Calculations on Ge$_2$BiSbTe$_5$ (Cm) (biaxial ε$_∥$ = -1.5%, (001) plane) with GGA-PBEsol yield an energy relative to the unstrained cell of 4.648 meV/atom and a mean in-plane stress, positive in tension of -1.619 GPa. Calculations on Be$_2$KBO$_3$F$_2$ (R32) with mBJ yield a hole mass (harmonic mean over directions) of 3.876 m_e. With GGA-PBEsol, we obtain for ReK$_2$Cl$_3$Br$_3$ (R3m) (under +3% shear between [0001] and [1-100]) a calculated band gap of 0.8 eV. With HSE06@PBE, we obtain for MoHfLi$_2$O$_6$ (R3) (uniaxial [0001] strain of -0.5%) a calculated band gap of 4.4 eV. Calculations on WMo3Se8 (Pmm2) (-1.5% biaxial strain in the (010) plane) with GFN1-xTB (tight binding) (remark: doubtful: it relaxed to a cell whose proportions differ from the given one's by over 8%) yield a volume of 19 Å³ per atom. Calculations on Sr2RuSnO6 (C2/m) (+2% biaxial strain in the (100) plane) with SCAN yield a net moment of 0.2 μB per atom. With r²SCAN, we obtain for Zr$_5$CN$_4$ (C2/m) (+1.6% biaxial (100) strain at constant perpendicular cell length) a density of states within about 0.2 eV of the Fermi level of 0.297 states/eV per atom, an energy relative to the unstrained cell of 11.28 meV/atom and a mean in-plane stress, positive in tension of 9.121 GPa. With PBE+D3(BJ), we obtain for CuLiBr$_2$ (P-4m2) (biaxial ε$_∥$ = +1.5%, (001) plane) a calculated smallest direct gap of 1.803 eV. Calculations on monoclinic HfO$_2$ (under +1.8% shear between [001] and [010]) with GGA-PBE yield a mean distance to the nearest neighbour of 2.079 Å, a shortest distance from Hf to its first shell of neighbours of 2.042 Å and a longest distance from Hf to its first shell of neighbours of 2.283 Å. Calculations on Cd$_2$SeS (P-4m2) with GGA-PBEsol yield a bulk modulus of 57 GPa. Calculations on Ga$_2$InAlO$_6$ (R3) with GGA-PBE (remark: doubtful: it includes the strain energy of another functional's geometry) yield an energy of formation of -2.0 eV per atom. Experiment gives NbN (Fm-3m) a bulk modulus of 319 GPa (on a polycrystal). With MACE-MPA-0 (machine-learned potential), we obtain for delta-NbN a bulk modulus of 335 GPa.